r2SCAN+rVV10 gives GaTeSe₂ (#1) an elastic stiffness C44 of 17.4 GPa, an elastic stiffness C55 of 14.4 GPa, an elastic stiffness C66 of 8.0 GPa, an elastic stiffness C14 of -2.1 GPa, an elastic stiffness C15 of -3.6 GPa and an elastic stiffness C16 of 0.6 GPa. hybrid DFT (HSE06) predicts that TaSb₃O₈ (#1) has a computed band gap E_g of 3.3 eV. DFT (r2SCAN) predicts that BaPaUO₆ (#163) has a U–O nearest-neighbor distance of 2.16 Å, a Pa–O nearest-neighbor distance of 2.19 Å and a Ba–O nearest-neighbor distance of 2.75 Å. GW (G0W0@r2SCAN) gives CaPdP₂O₇ (#74) a computed band gap E_g of 2.8 eV. DFT (r2SCAN) gives ZrTi₅Ru₆ (#71) an electronic DOS at the Fermi energy of 0.21 per eV per atom. DFT (r2SCAN) predicts that Zr₂RuAu (#123) has an abs. cross section per particle volume (small sphere in water, 400–700 nm) of 16 μm²/μm³ and an abs. cross section per particle volume (small sphere in water, 700–1350 nm) of 5.2 μm²/μm³. DFT (r2SCAN) gives MgPt₄Al₃ (#51) a product of resistivity and electron mean free path along the least favourable axis of 21.2 ×10⁻¹⁶ Ω m². DFT (r2SCAN) predicts that Zn₃V₂O₈ (#64) has a Zn 3d orbital occupancy per atom of 9.9, a VBM-referenced center of mass of the occupied Zn 3d partial DOS of -4.36 eV, a V 3d orbital occupancy per atom of 2.9, a VBM-referenced center of mass of the occupied V 3d partial DOS of -3.38 eV, an O 2p orbital occupancy per atom of 5.0 and a VBM-referenced center of mass of the occupied O 2p partial DOS of -2.69 eV. DFT (r2SCAN) predicts that Na₃Y₃US₈ (#166) has an Y 4d orbital occupancy per atom of 1.7, a U 6d orbital occupancy per atom of 2.4, a U 5f orbital occupancy per atom of 2.9, a VBM-referenced center of mass of the occupied U 5f partial DOS of -0.73 eV, a S 3p orbital occupancy per atom of 4.8 and a VBM-referenced center of mass of the occupied S 3p partial DOS of -2.82 eV. DFT (r2SCAN) gives Y₂Cr₄Al₃C₃ (#15) a bulk modulus B of 126 GPa. DFT (r2SCAN) gives Sc₅NiGa₄ (#123) an atomic volume of 18 Å³ per atom. r2SCAN+rVV10 predicts that C₈H₄Cl₂N₂ (#15) has an atomic volume of 12 Å³ per atom. Experiment gives it a volume of 12.25 Å³/atom (120 K, diffraction).